Simulation summary

Within BEEF-vdW, MnTiO3-I is found to have a spin moment of Mn of 4.03 μB. Experiment gives it an ordered moment of 4.55 μB (powder, for Mn, 4.2 K, neutron diffraction).